## cubic LaFeO3 (Pm-3m)
r2SCAN+rVV10 results
near-Fermi-level density of states (DOS, window half-width ≈ 0.4 eV): 0.316 states/eV per atom
spin polarization P close to the Fermi level: -39.79 %
max. atomic spin moment m<sub>s</sub>: 3.527 μB
expt.: LaFeO3 (Pnma): ordered moment = 4 μB (for Fe, 290 K, neutron powder diffraction)

## AgCu<sub>3</sub>K<sub>4</sub> (Pmm2)
BEEF-vdW results
near-Fermi-level density of states (DOS, window half-width ≈ 0.4 eV): 0.363 states/eV per atom

## Ba4ZnAu (P4/mmm)
HISS results
near-Fermi-level density of states (DOS, window half-width ≈ 0.4 eV): 1.166 states/eV per atom
maximum zone-centre phonon frequency ω<sub>max</sub> of the modelled cell: 98.53 cm-1

## NbRuTa<sub>2</sub> (P4/mmm)
LDA results
near-Fermi-level density of states (DOS, window half-width ≈ 0.4 eV): 0.577 states/eV per atom

## iron monosilicide (Pm-3m)
r2SCAN results
near-Fermi-level density of states (DOS, window half-width ≈ 0.4 eV): 0.471 states/eV per atom

## Co<sub>2</sub>NiSc<sub>3</sub> (P4/mmm)
HSE06 results
near-Fermi-level density of states (DOS, window half-width ≈ 0.4 eV): 0.300 states/eV per atom
spin polarization P close to the Fermi level: 51.48 %
max. atomic spin moment m<sub>s</sub>: 1.488 μB

## GeCSi6 (Pm)
GFN1-xTB (tight binding) results
near-Fermi-level density of states (DOS, window half-width ≈ 0.4 eV): 0.125 states/eV per atom
maximum zone-centre phonon frequency ω<sub>max</sub> of the modelled cell: 578.7 cm-1
alloy formation enthalpy from the P2/m parent compounds GeSi<sub>3</sub> and CSi<sub>3</sub>: 13.94 meV/atom

## Ge<sub>2</sub>Ir<sub>2</sub>Sr (Fmmm)
HSE06 results
near-Fermi-level density of states (DOS, window half-width ≈ 0.4 eV): 0.212 states/eV per atom

## VTa4NbC6 (P-3m1)
LDA results
near-Fermi-level density of states (DOS, window half-width ≈ 0.4 eV): 0.379 states/eV per atom

## Al<sub>2</sub>CoTi (Cmmm)
MS0 results
near-Fermi-level density of states (DOS, window half-width ≈ 0.4 eV): 0.596 states/eV per atom

## Sr3Ag2PdZn3Ga3 (Cm)
r2SCAN results
near-Fermi-level density of states (DOS, window half-width ≈ 0.4 eV): 0.430 states/eV per atom
maximum zone-centre phonon frequency ω<sub>max</sub> of the modelled cell: 201.4 cm-1

## MnNi<sub>9</sub>Pt<sub>2</sub> (P-3m1)
PBEsol+SOC results
near-Fermi-level density of states (DOS, window half-width ≈ 0.4 eV): 1.364 states/eV per atom
max. atomic spin moment m<sub>s</sub>: 3.458 μB
largest orbital moment magnitude on any atom: 0.095 μB